Calculated properties

Task: estimate the PBE+D3(BJ) result for a 2D slab of monoclinic NaBiCl₄ in C2/m (layer number N = 1).
Answer: formation energy -1.3 eV per atom

Task: estimate the PBE+D3(BJ) result for Mo2S3Se in C2/m.
Answer: unit-cell parameter a 25.08 angstrom, unit cell dimension b 3.180 angstrom, c-axis length 5.501 angstrom, density 5.687 g cm⁻³, nearest-neighbor distance averaged over all atoms 2.418 angstrom and β (conventional cell) 102.2 °

Task: estimate the PET-OMAD-S+D3(BJ) (machine-learned potential) result for triclinic Al₅In₃P₄As₄ in P1.
Answer: compression modulus 74 GPa

Q: What does PBE+D3(BJ) give for orthorhombic Sb₂Te₃ in Pnma?
A: The lowest Γ-point phonon frequency excluding acoustic modes (imaginary reported as negative) is 12.07 cm-1.

Q: What does PBEsol give for the (0001) surface of rhombohedral LaOF (d_slab = 13.4 Å)?
A: The EA is 1.6 eV.

Q: What does GFN1-xTB (tight binding) give for SiGe in Iba2?
A: The density of electronic states g(E) within roughly 0.4 eV on either side of the Fermi level is 0.152 states/eV per atom.

Task: estimate the LDA result for monoclinic HfSn₄S₁₀ in C2/m (remark: doubtful: it includes the strain energy of another functional's geometry).
Answer: formation energy -0.7 eV per atom

Q: What does PBE+D3(BJ) give for a 2D slab of beta-GaS in P6₃/mmc (3L)?
A: The valence band maximum below the vacuum level is 5.9 eV.
As measured, GaS (P63/mmc) has an ionisation energy of 6.5 eV (ultraviolet photoemission in ultrahigh vacuum).

Q: What does HSE06@PBE give for a sheet of PbSe in Cmcm (1 layer) (remark: doubtful: the k-points may have missed a band edge, or a crossing of bands)?
A: The valence band maximum below the vacuum level is 4.8 eV.

Task: estimate the PBE result for orthorhombic BaPbZr₂O₆ in Pmm2.
Answer: unit-cell parameter a 4.217 angstrom, unit cell dimension b 8.425 angstrom and c-axis length 4.256 angstrom

Task: estimate the HSEsol result for the (10-10) surface of lonsdaleite (C) in P6₃/mmc (film thickness: 6.5 Å, termination: H).
Answer: calculated minimum vertical band gap 3.111 eV
In the lab, bulk C (diamond, Fd-3m) shows a smallest direct gap of 7.2 eV (298 K).

Q: What does LDA give for NaLiTa2O6 in R3?
A: The volume is 11 Å^3/atom.

Q: What does PBEsol give for the (100) surface of orthorhombic Zn₂CdS₃ in Cmc2₁ (d_slab = 17.8 Å)?
A: The EA is 4.3 eV.

Task: estimate the MACE-MPA-0 (machine-learned potential) result for Pb replacing Mg (next to 12 Mg) in trigonal LiMg₂ in P-3m1 (substitution level 1/16).
Answer: substitution energy -0.2 eV

Task: estimate the PBEsol result for B6P in R-3m.
Answer: volume 9 Å^3/atom

Task: estimate the GFN1-xTB (tight binding) result for AlIn2Ga3N6 in C2/m (remark: doubtful: the cell is unstable against strain in DFT).
Answer: Hill shear modulus 56.20 GPa, polycrystalline Young's modulus (Hill) 145.5 GPa, ν_VRH 0.294, speed of sound (longitudinal, polycrystalline) 5.502 km s⁻¹, S-wave velocity of the polycrystalline material 2.969 km s⁻¹ and θD from the mean sound velocity 431.8 K